First-principles data

IrNi5 [Cmmm, no. 65] by r2SCAN => net magnetic moment 0.76 μB per atom
MoMn3Se4 [P-43m, no. 215] by r2SCAN (remark: doubtful) => net magnetic moment 1.38 μB per atom
CaCoNi3O8 [R-3m] by PBEsol => net magnetic moment 0.07 μB per atom
Mo2VSe4Te2 [P3m1] by rev-vdW-DF2 => net magnetic moment 0.10 μB per atom
D019 Fe3Ge [P63/mmc], -3.6% biaxial strain in the (0001) plane, other dimensions held by MS2 => net magnetic moment 1.58 μB per atom [experiment: unstrained Fe3Ge (hexagonal, P63/mmc): saturation moment per atom = 1.5 μB]
CoNi4Ru2Al4 [P3m1, no. 156], +2.25% [11-20]/[1-100] shear strain by r2SCAN => net magnetic moment 0.32 μB per atom
Ru3Rh4Co [Amm2, no. 38] by PBEsol => net magnetic moment 0.00 μB per atom
Co3NiGa2 [P-3m1, no. 164] by BEEF-vdW => net magnetic moment 0.42 μB per atom
Fe3CoPt2 [P2/m, no. 10], ε_biax = -3.6% in the (010) plane, all other strains zero by TM => net magnetic moment 1.79 μB per atom
NiCo2HfO6 [R3, no. 146] by HSE06 => net magnetic moment 0.20 μB per atom
Fe5B2Si [I4/mcm], +0.8% uniaxial strain along [100] by PBEsol => net magnetic moment 0.97 μB per atom [experiment: unstrained Fe5B2Si (tetragonal Cr5B3-type, I4/mcm): saturation moment per atom = 1.169 μB (powder, 10 K, M(H) magnetisation)]
Mn2FeIr2CoAl2 [P-4m2, no. 115] by PBEsol => net magnetic moment 0.88 μB per atom
CuSO4 [C2/c, no. 15] by vdW-DF-cx => net magnetic moment 0.17 μB per atom
PuOs2Si2 [I4/mmm, no. 139] by HSE06 => net magnetic moment 1.01 μB per atom
Na2MnSnSe4 [I-4, no. 82], uniaxially strained by +2.4% along [001], zero transverse strain by HSE06 => net magnetic moment 0.00 μB per atom
CrCo2Ge [P4/mmm, no. 123], ε_biax = +1.6% in the (110) plane, all other strains zero by PBEsol => net magnetic moment 1.00 μB per atom
MnRhCoAl [F-43m, no. 216] by HSE12s => net magnetic moment 1.54 μB per atom
Mn2FeAs [F-43m, no. 216], biaxially strained by +3% in the (110) plane by LDA => net magnetic moment 0.75 μB per atom
Co3GaAl2In [C2/m, no. 12] by r2SCAN => net magnetic moment 0.17 μB per atom
Ti2CoN2 [I4/mmm], on the lattice of Hf2CoN2 by r2SCAN (remark: doubtful) => net magnetic moment 0.19 μB per atom
MnFe5PtCo [Amm2] by PBEsol+SOC => net magnetic moment 2.23 μB per atom
Lu2Fe17 [R-3m] by BEEF-vdW => net magnetic moment 1.77 μB per atom [experiment: Lu2Fe17 (phase not stated): saturation moment per atom = 1.83 μB (4.2 K)]
Co2B [I4/mcm, no. 140] by r2SCAN => net magnetic moment 0.88 μB per atom [experiment: saturation moment per atom = 0.507 μB (printed per 3d atom)]
TiVPb2S8 [P-3m1] by r²SCAN+D3(BJ) => net magnetic moment 0.08 μB per atom